At the the study of a defect (r2SCAN+rVV10, against HSE06's band edges) level, H_i in Er3O2F5 in Pnma, orthorhombic shows a defect formation energy E_f (E_F at midgap, most favorable chemical potentials) of 1.78 eV.
According to r2SCAN+rVV10, SrNbO4 in P-1, triclinic has an average volume per atom of 15 Å^3/atom.
According to r2SCAN, TiHCl in R-3m, rhombohedral has a formation energy of -1.1 eV/atom.
According to r2SCAN, the (10-10) surface of Hf6PtAl2 in P-62m has a specific surface energy of 2.0 J m-2.
According to r2SCAN, Lu17Al6ZrO36 in P1, triclinic has an average volume per atom of 12 Å^3/atom.
According to r2SCAN, Sc4NiAg3 in P4/mmm has a net magnetization of 0.0 μB per atom.
At the r2SCAN level, ZrSnTe4 in Cmc2_1, orthorhombic shows a formation energy of -0.6 eV/atom.
According to r2SCAN+rVV10, In3SbS2 in Cmc2_1, orthorhombic has a mass density of 4.48 g/cm³, an energy above the lowest-energy combination of other phases of 177 meV atom⁻¹ and an E_coh of 3.16 eV/atom.
At the r2SCAN+rVV10 level, Sr5In2Bi6 in Pbam, orthorhombic shows a net magnetization of 0.0 μB per atom.
At the r2SCAN level, a (221) slab of L21 CuAuZn2 shows a specific surface energy of 1.2 J m-2.
At the the study of doping limits (r2SCAN+rVV10, against HSE06's band edges) level, K2Th2Se5 in Cmce, orthorhombic shows an n-type Fermi-level pinning position below the conduction band edge of -0.83 eV.
At the r2SCAN level, a (001) slab of CaZr2Rh3 in P4/mmm, tetragonal shows a ΔE_ads of undissociated H2O at the r²SCAN level of -0.78 eV.
At the a search for hops corrected in HSE06 (with a learned potential, which alone relaxed some or all structures) level, AgTaWO6 in R3, rhombohedral (ion: O, by: vacancy, directions: 3) (remark: here with no correction for the supercell's size) shows an activation energy for oxygen migration in all three dimensions by the vacancy mechanism, calculated with HSE06 of 0.51 eV.
At the derived from HSE06, and from the study of doping limits (r2SCAN, against HSE06's band edges) level, La2Pd2O7 in Fd-3m, cubic shows a width of the Fermi-level window between the doping limits of 2.45 eV.
At the a Pourbaix diagram (r2SCAN, with tabulated energies of ions and oxides) level, Co3NiSi8 in Pm-3m, cubic (pH: 0) shows a Pourbaix decomposition energy at pH 0 and 0.34 V of 3.73 eV/atom, a fraction of non-O, non-H atoms dissolved or released as gas at pH 0 and 0.34 V of 100 % and a V(O-containing solid products)/V(parent) at pH 0, E = 0.34 V of 0.0.
According to r2SCAN, a (311) slab of RuH in Fm-3m, cubic has a work function of 5.6 eV.
At the rev-vdW-DF2 level, Dy3P2 in P-3m1, trigonal (remark: 4f moments left out) shows a net magnetization of 0.0 μB per atom.
According to HSE06, tetragonal CaWO4 has a computed E_gap of 5.7 eV.
According to r2SCAN, Zr5Si2Sb2 in Cmce has a modulus of rigidity (G) of 32 GPa and a Young's modulus E of 87 GPa.
According to RPBE, a (110) slab of Nb3W5 in Im-3m, cubic has a CO adsorption energy using the revised PBE functional of Hammer, Hansen and Nørskov of -1.869 eV.
At the HSE06+D3 level, Ga2S3 in R-3m, rhombohedral shows a computed E_g^dir of 1.41 eV, a bandgap calculated with spin–orbit coupling (SOC) of 0.85 eV, a mass density of 4.33 g/cm³ and an energy above the lowest-energy combination of other phases of 124 meV atom⁻¹. In experiments on Ga2S3 (Cc), the band gap is 2.8 eV. In experiments on Ga2S3 (monoclinic, Cc), the band gap is 3.05 eV (single crystal, 300 K, thermoreflectance). In experiments on Ga2S3 (monoclinic, wurtzite superstructure, Cc), the density is 3.77 g/cm³.
According to r2SCAN, SrBi3 in Pm-3m, cubic has an average volume per atom of 32 Å^3/atom.
At the r2SCAN level, a (101) slab of AcIr2Ga4 in Pnma, orthorhombic shows a work function of 2.9 eV.
According to r2SCAN, the (001) surface of BiAsO4 in I41/a has an adsorption energy E_ads of H2O on a surface metal or metalloid cation of -0.91 eV, an adsorption energy E_ads of NH3 on a surface metal or metalloid cation of -0.92 eV and an adsorption energy difference (H2O minus NH3) at a metal or metalloid cation site of 0.01 eV.
At the r2SCAN+rVV10 level, Rb2Al2Sb3 in C2/m, monoclinic shows a formation energy of -0.4 eV/atom.
At the r2SCAN+rVV10 level, a (20-21) slab of CaMg2As2 in P-3m1, trigonal shows a specific surface energy of 0.9 J m-2.
At the QSGW level, Sr3SbBO3 in P63/mmc shows a smallest direct gap from quasiparticle self-consistent GW of 4.31 eV.
According to r2SCAN, BaBeSiO4 in P6_3, hexagonal (non-spin-polarized) has a mass density of 4.35 g/cm³ and an E_coh of 6.29 eV/atom.
According to r2SCAN, the (110) surface of ZrCrMn in Pm has a specific surface energy of 2.0 J m-2.
According to r2SCAN, CaCuAs2O7 in P2_1/c, monoclinic has a computed E_gap of 1.6 eV.
At the r2SCAN level, the (100) surface of KCdGeAs2 in P-1 shows a specific surface energy of 0.3 J m-2.
According to r2SCAN, MoBe16Sn7Ge8As32 in P-4, tetragonal has a computed E_gap of 0.8 eV.